First-principles data

In experiments on TiN (Fm-3m), the C44 is 163 GPa (cubic), the Poisson's ratio is 0.19 (polycrystal, 298 K), the longitudinal speed of sound is 9.4 km/s (Brillouin scattering), the transverse speed of sound is 5.72 km/s (Brillouin scattering) and the Debye temperature is 636 K (B1, calorimetric, computed per mole of metal atoms only, low-temperature specific heat). We ran DFT (PBEsol) on rock-salt titanium nitride and found that its stiffness matrix element C44 is 170.9 GPa, its ν (Hill average) is 0.227, its longitudinal wave velocity of the polycrystalline aggregate is 10.15 km/s, its speed of sound (shear waves, polycrystal) is 6.032 km/s and its Debye characteristic temperature from elastic data is 945.5 K.
In the lab, unstrained NaBr (NaCl structure, Fm-3m) shows a band gap of 7.5 eV (approximate value). We ran GW (G₀W₀@LDA) on rock-salt NaBr [Fm-3m] (+1% biaxial strain in the (111) plane) and found that its computed electronic band gap is 6.5 eV.
As measured, unstrained Si (phase not stated) has a smallest direct gap of 3.4 eV (4 K). When hexagonal diamond silicon [P6₃/mmc] (under biaxial strain of +3% in the (0001) plane) is calculated with HSE06@PBE, the computed minimum direct band gap is 1.111 eV.
We ran DFT (PBEsol) on AlB₂N₂P [I-4m2] (uniaxial strain ε = -2.4% along [100]) and found that its electron effective mass is 0.33 m_e.
We ran WC on AlB2-type hafnium diboride [P6/mmm] and found that its average DOS within approximately ±0.4 eV of the Fermi level is 0.088 states/eV per atom.
When zinc-blende SiGe [F-43m] is calculated with r2SCAN meta-GGA, the alloy formation energy referenced to the Fd-3m phases of germanium and silicon is 22.64 meV per atom.
Experimentally, KTaO3 (Pm-3m) has a smallest direct gap of 4.35 eV (single crystal, spectroscopic ellipsometry). When KTaO₃ (potassium tantalate) [Pm-3m] is calculated with LAK, the computed minimum direct band gap is 3.479 eV.
When intermetallic LaMg₃ [Fm-3m] is calculated with r2SCAN meta-GGA (remark: doubtful), the ⟨vF⟩ is 6.034 10⁵ m/s.